Computed values

1. cubic Cl$_{3}$HgK in Pm-3m: PBEsol (remark: doubtful) average volume per atom 28.7 Å^3/atom
2. cubic ordered Sn$_{0.125}$Si$_{0.875}$ in P-43m: LDA average volume per atom 21.4 Å^3/atom
3. hexagonal La2O3 in P-3m1, +2% uniaxial strain along [0001]: PBE+D3(BJ) calculated direct gap E$_{g}$,dir 3.995 eV; vs lab value: La2O3 (C-form, Ia-3): optical gap 5.6 eV (film, onset of strong absorption, UV absorption edge)
4. BiAsSe2Te, sheet: HSE06@PBE conduction band minimum below the vacuum level 4.78 eV
5. hexagonal C$_{2}$SiTi in P6$_{3}$mc, on the lattice of HfSiC2: PBE0 calculated energy band gap 2.64 eV
6. BaSr2TiWO8 in R3m: PBEsol crystal density 5.528 g/cm³, mean distance to the closest neighbouring atom 1.953 Å, cell length a 5.838 Å, unit-cell parameter c 20.52 Å, W-site bond length averaged over the 4 nearest neighbours 1.785 Å
7. orthorhombic FGe$_{2}$N in Aem2, at 3 GPa: rev-vdW-DF2 calculated energy band gap 0.31 eV
8. Ga8Se5S3 in Cm, -2.4% biaxial strain in the (100) plane: SevenNet-l3i5+D3(BJ) (machine-learned potential) elastic strain energy 11.27 meV atom⁻¹, average in-plane stress (tensile positive) -3.360 GPa
9. rhombohedral CoNiSi$_{4}$ in R-3m, +1% biaxial strain in the (10-10) plane: PBEsol average volume per atom 12.8 Å^3/atom
10. monoclinic tungstic oxide in P2$_{1}$/c, +0.8% uniaxial strain along [001]: HSE06@PBE (remark: doubtful: the cells may differ in a second way, such as a distortion that only some of them made, so their differences needn't come from the stated change) calculated direct gap E$_{g}$,dir 2.736 eV; vs lab value: unstrained WO3 (P21/c): smallest direct gap 3.5 eV (direct optical gap, photoelectrochemical)
11. Sb2GaP3 in P3m1: PBEsol (remark: doubtful: the gap is so narrow that the bands may be crossed or inverted) calculated energy band gap 0.11 eV
12. half-Heusler PtSnTh: r2SCAN (remark: doubtful) electron effective mass m* 0.35 m0
13. monoclinic ordered W$_{0.4}$Mo$_{0.6}$ in C2/m, -1% uniaxial strain along [001]: r2SCAN cell length a 13.07 Å, unit-cell parameter b 4.482 Å, unit-cell parameter c 2.714 Å, crystal density 13.82 g/cm³, mean distance to the closest neighbouring atom 2.714 Å, distance from molybdenum to the closest atom in its first coordination shell 2.714 Å
14. rhombohedral Al$_{7}$Au$_{3}$Lu in R-3c, -1% uniaxial strain along [11-20]: PBE average volume per atom 17.9 Å^3/atom; vs lab value: unstrained Al7Au3Lu (R-3c): volume 17.52 Å³/atom (diffraction)
15. rhombohedral C$_{5}$Ta$_{4}$Zr in R-3m: PBEsol average DOS within approximately ±0.2 eV of the Fermi level 0.279 states/eV per atom
16. rock-salt AgCl in Fm-3m: WC+SOC electron effective mass m* 0.25 m0; vs lab value: electron mass 0.41 m_e (polaron)
17. tetragonal B$_{2}$CoNi in I-4m2: PBE crystal density 7.258 g/cm³, mean distance to the closest neighbouring atom 1.935 Å, cell length a 2.973 Å, unit-cell parameter c 14.41 Å, Ni-site bond length averaged over the 7 nearest neighbours 2.177 Å
18. monoclinic N$_{2}$OSiTi in Cc, +2.4% biaxial strain in the (010) plane: B3LYP calculated energy band gap 3.96 eV
19. orthorhombic ordered In$_{0.25}$Ga$_{0.75}$Sb in Pmm2: PBEsol formation energy from the elements -0.10 eV atom⁻¹
20. tetragonal LuNi$_{2}$Si$_{2}$ in I4/mmm, -1% biaxial strain in the (001) plane: PBEsol average volume per atom 14.0 Å^3/atom
21. monoclinic Al$_{3}$AsPSb in Cm: MACE-MPA-0 (machine-learned potential) (remark: without LO-TO splitting) ω$_{max}$(Γ) 391 1/cm
22. orthorhombic ordered Hf$_{0.25}$Zr$_{0.75}$O$_{2}$ in Immm: PBE average volume per atom 13.0 Å^3/atom
23. 4H diamond (carbon) in P6$_{3}$/mmc: r2SCAN elastic stiffness coefficient c$_{33}$ 1298 GPa, elastic stiffness coefficient c$_{44}$ 504.4 GPa, isotropic Poisson ratio (VRH) 0.066, Vickers hardness (empirical model) 83.35 GPa, polycrystalline longitudinal sound velocity 18.36 km s⁻¹, transverse acoustic velocity v$_{T}$ in polycrystalline form 12.51 km s⁻¹; vs lab value: C (cubic, Fd-3m): transverse speed of sound 12.31 km/s (298 K, quasi-isotropic); C (diamond, Fd-3m): Poisson's ratio 0.07 (298 K), Vickers hardness 10000 kgf/mm² (natural), longitudinal speed of sound 18 km/s (293 K)
24. tetragonal CoIn$_{3}$ in P4$_{2}$/mnm: LDA crystal density 8.617 g/cm³, mean distance to the closest neighbouring atom 2.558 Å, cell length a 6.702 Å, unit-cell parameter c 6.923 Å, Co-site bond length averaged over the 9 nearest neighbours 2.631 Å; vs lab value: a = 6.834, c = 7.092 Å (diffraction)
25. AlN in F-43m, on the lattice of GaN: PBEsol (remark: doubtful) hole effective mass (harmonic mean over directions) 0.599 m0
26. hexagonal LaSi$_{2}$Zn$_{3}$ in P6/mmm: PET-MAD-S 1.6 (machine-learned potential) lowest optical phonon frequency at Γ (imaginary shown as negative) 67.40 1/cm
27. SiSn in P63mc: PBEsol (remark: without LO-TO splitting) ω$_{max}$(Γ) 343 1/cm
28. Cd2Zn2STe3 in Cm: PBEsol+U calculated energy band gap 0.62 eV
29. cubic Br$_{6}$Cs$_{3}$Y in Fm-3m: PBE0 calculated direct gap E$_{g}$,dir 5.952 eV
30. monoclinic Mg$_{5}$O$_{6}$Zn in C2/m, +4.5% shear strain between [001] and [010]: PBEsol elastic strain energy 5.193 meV atom⁻¹, shear component of the stress tensor 3.937 GPa
31. cadmium(II) iodide, isolated sheet, +1% biaxial strain in its plane: vdW-DF2 conduction band minimum below the vacuum level 4.55 eV
32. FeCo2Ni in P3m1: PBE average volume per atom 11.1 Å^3/atom